Q: What does DFT-PBEsol give for FeO (Fm-3m) (R-3m before relaxation)?
A: The magnetic moment per atom is 2.00 μB/atom.

Q: What does DFT-PBEsol give for wurtzite ZnS (uniaxial [11-20] strain of -3.6%, laterally clamped)?
A: The hole effective mass (harmonic mean over directions) is 0.433 m_0, the ΔE vs. the undeformed cell is 10.84 meV per atom and the stress along the uniaxial loading direction (positive for tension) is -4.871 GPa.
As measured, unstrained ZnS (P63mc) has a hole mass of 1.4 m_e (along c, top).

Task: estimate the SevenNet-l3i5 (machine-learned potential) result for Cu2Co3Ni3 (P4mm).
Answer: volume 11.1 A^3/atom

Task: estimate the PBE+U result for Li5FeF8 (Cmmm).
Answer: formation energy from the elements -3.02 eV per atom

Q: What does DFT-PBE give for PbSnZnS3 (I4mm) (remark: doubtful)?
A: The mean density of states in a window of roughly ±0.2 eV centred on EF is 0.054 states/eV per atom.

Q: What does PET-MAD-S 1.6 (machine-learned potential) give for BiSb (P63mc)?
A: The formation energy from the elements is 0.16 eV per atom.

Q: What does PET-OMAD-S+D3(BJ) (machine-learned potential) give for BiSbSe2Te (R3m)?
A: The formation energy from the elements is -0.24 eV per atom.

Q: What does PBE+D3(BJ) give for VReSe4 (P-6m2)?
A: The magnetic moment per atom is 0.14 μB/atom.

Task: estimate the DFT (LDA) result for ordered W0.5Mo0.5 (Cmmm) (+4.5% biaxial strain parallel to (010), zero out-of-plane strain) (remark: without LO-TO splitting).
Answer: maximum zone-center phonon frequency (no LO-TO splitting) 204 1/cm

Task: estimate the DFT-r2SCAN result for NaTe2O6 (Fd-3m).
Answer: mean density of states in a window of roughly ±0.4 eV centred on EF 0.061 states/eV per atom

Q: What does DFT-PBE give for GaAlBN3 (P3m1) (at 3 GPa)?
A: The cell parameter a is 2.978 Å, the c-axis lattice parameter is 14.62 Å, the ρ_calc is 4.426 g/cm3, the mean nearest-neighbour (NN) spacing is 1.735 Å, the shortest bond length from B to its first coordination sphere is 1.512 Å and the distance from B to its farthest first-shell neighbor is 1.513 Å.

Task: estimate the HSE06@PBE result for In2O3 (C2/m).
Answer: calculated Eg 2.44 eV
Experimentally, In2O3 (cubic, Ia-3) has a band gap of 2.8 eV.

Task: estimate the DFT-PBEsol result for InGa2AlSe6 (R3) (+0.8% (0001) biaxial strain) (remark: doubtful).
Answer: mean density of states in a window of roughly ±0.2 eV centred on EF 0.015 states/eV per atom

Task: estimate the DFT-PBE result for SrCaHf2O6 (Cmmm).
Answer: hole effective mass (harmonic mean over directions) 1.262 m_0, arithmetic mean of the Voigt and Reuss shear moduli 98.42 GPa, E_VRH 243.6 GPa, Poisson's ratio (Voigt–Reuss–Hill average) 0.238 and longitudinal sound speed in the polycrystalline material 6.346 km/s

Task: estimate the DFT (LDA) result for Al3P2As (Imm2) (+2.4% biaxial strain in the (001) plane).
Answer: calculated lowest direct bandgap 1.499 eV

Task: estimate the DFT-PBEsol result for NbFeCo3Cu3 (P-4m2) (-2.4% uniaxial deformation along [001]).
Answer: volume 11.5 A^3/atom

Q: What does DFT-HSE06 give for TaNbI8 (P422) (remark: doubtful: the step to a band edge, which was taken from another method's bands, may not hold here)?
A: The calculated Eg is 0.15 eV.

Q: What does DFT (LDA) give for a sheet of CdI2 (+3% biaxial strain in its plane)?
A: The electron affinity is 4.10 eV.

Task: estimate the DFT-PBEsol result for Al3Sn (I4/mmm).
Answer: mean density of states in a window of roughly ±0.2 eV centred on EF 0.436 states/eV per atom

Task: estimate the PET-OMat-S (machine-learned potential) result for NiCoB2 (I-4m2).
Answer: formation energy from the elements -0.29 eV per atom

Task: estimate the PET-OMat-S (machine-learned potential) result for Ag3NiAl4 (R3).
Answer: arithmetic mean of the Voigt and Reuss shear moduli 11.59 GPa, E_VRH 33.50 GPa, C11 119.8 GPa, C12 105.6 GPa, C13 78.90 GPa and C33 150.6 GPa

Q: What does DFT-PBE give for Hf9WCr3P (P63/mmc)?
A: The cell parameter a is 8.545 Å and the c-axis lattice parameter is 8.361 Å.

Task: estimate the DFT-r2SCAN result for Ti2CuAl3 (Cm) (-0.75% (010) biaxial strain).
Answer: mean density of states in a window of roughly ±0.2 eV centred on EF 0.671 states/eV per atom, ΔE vs. the undeformed cell 1.041 meV per atom and average of the two in-plane principal stresses (tension taken as positive) -1.421 GPa

Q: What does rigid-ion Morse (force field) give for cassiterite (SnO2) (external pressure of 8 GPa) (remark: without LO-TO splitting)?
A: The maximum zone-center phonon frequency (no LO-TO splitting) is 904 1/cm.
Experimentally, SnO2 (rutile, P42/mnm) at ambient pressure has a highest zone-centre phonon of 782 cm⁻¹ (single crystal, B2g).